Computed values

r2SCAN+rVV10 run on ordered K1.5Na0.5Zn6O7 in Pm, #6 finished: formation energy from the elements = -1.6 eV atom⁻¹
hybrid DFT (HSE06) run on USrBa2O6 in P21/c, #14 finished: formation energy from the elements = -3.2 eV atom⁻¹; vs experiment: USrBa2O6 (perovskite type): formation enthalpy -3257.3 kJ/mol (298.15 K, solution calorimetry)
DFT (r2SCAN) run on Ni4ScGe in Cccm, #66 finished: formation energy from the elements = -0.4 eV atom⁻¹
HSE06+D3 run on Cu3AsS4 in P-43m, #215 finished: formation energy from the elements = 0.0 eV atom⁻¹; vs experiment: Cu3AsS4 (Pmn21): formation enthalpy -172.2 kJ/mol (powder, 298 K, EMF)
r2SCAN+rVV10 run on In2N in P-3m1, #164 finished: formation energy from the elements = 0.1 eV atom⁻¹
hybrid DFT (HSE06) run on kyanite (Al2SiO5) finished: formation energy from the elements = -3.1 eV atom⁻¹; vs experiment: formation enthalpy -617.4 kcal/mol (kyanite)
DFT (PBEsol) run on Hf3Sc3Hg2PbN5 in R3m, #160 finished: formation energy from the elements = -1.4 eV atom⁻¹
DFT (r2SCAN) run on Zr2LuTlO6 in R-3, #148 finished: formation energy from the elements = -3.2 eV atom⁻¹